Calculated properties

We ran PBEsol on SnSi₃ in R3m (constrained to the GeSi₃ lattice) and found that its lowest zone-centre optic mode frequency (negative when imaginary) is 37.14 1/cm.
We ran bond-order (force field) on Cd₄Se₃Te in P3m1 and found that its lowest zone-centre optic mode frequency (negative when imaginary) is 38.53 1/cm.
We ran r2SCAN on Nb₂CuAl in Pmmm (biaxially strained by +1% in the (001) plane) and found that its lowest zone-centre optic mode frequency (negative when imaginary) is 108.7 1/cm.
We ran PBE on Sn₂CGe in P3m1 and found that its lowest zone-centre optic mode frequency (negative when imaginary) is -27.68 1/cm.
When AgHgO in P4/mmm is calculated with SevenNet-0 (machine-learned potential), the lowest zone-centre optic mode frequency (negative when imaginary) is -90.48 1/cm.
When Cd₃SSeTe in P3m1 is calculated with PBEsol, the lowest zone-centre optic mode frequency (negative when imaginary) is 24.30 1/cm.
We ran PBEsol on TiCo₂Al in P4/mmm and found that its lowest zone-centre optic mode frequency (negative when imaginary) is 196.8 1/cm.
We ran PBE on CdSiO₃ in R3̄c and found that its lowest zone-centre optic mode frequency (negative when imaginary) is 102.9 1/cm, its ⟨ε∞⟩ is 4.344, its orientationally averaged refractive index in the long-wavelength limit is 2.084 and its refractive index difference ne − no is -0.022. In the lab, CdSiO3 (orthorhombic) shows a refractive index of 1.739 (at 589 nm).
We ran PBEsol on Rb₄PtPdC₄ in P3̄m1 and found that its lowest zone-centre optic mode frequency (negative when imaginary) is 36.56 1/cm.
We ran PET-OMat-S (machine-learned potential) on delta-TiCu in P4/mmm (+1.2% axial strain in the [100] direction) and found that its lowest zone-centre optic mode frequency (negative when imaginary) is 196.9 1/cm.
When a sheet of Ga2SeS is calculated with PET-MAD-S 1.6+D3(BJ) (machine-learned potential), the lowest zone-centre optic mode frequency (negative when imaginary) is 61.85 1/cm.
We ran PBEsol on rutile GeO2 in P42/mnm (+1% biaxial strain in the (001) plane, other dimensions held) and found that its lowest zone-centre optic mode frequency (negative when imaginary) is 156.4 1/cm, its ⟨ε∞⟩ is 4.498 and its orientationally averaged refractive index in the long-wavelength limit is 2.121. As measured, unstrained GeO2 (P42/mnm) has an electronic permittivity of 4.1 (in the basal plane). As measured, unstrained GeO2 (tetragonal, rutile, P42/mnm) has a refractive index of 2.05.
When C11b MoGe₂ (biaxially strained by -1% in the (001) plane) is calculated with PBEsol, the lowest zone-centre optic mode frequency (negative when imaginary) is 199.0 1/cm.
We ran LDA on a sheet of InScSTe2 (+2% biaxial strain in its plane) and found that its lowest zone-centre optic mode frequency (negative when imaginary) is 10.76 1/cm.
When WMo3S5Se3 in Pm (+4.5% shear strain between [010] and [001]) is calculated with PET-OMat-S+D3(BJ) (machine-learned potential), the lowest zone-centre optic mode frequency (negative when imaginary) is 21.70 1/cm.
When ZrGeO₄ in I4̄m2 is calculated with PBEsol, the lowest zone-centre optic mode frequency (negative when imaginary) is 159.2 1/cm.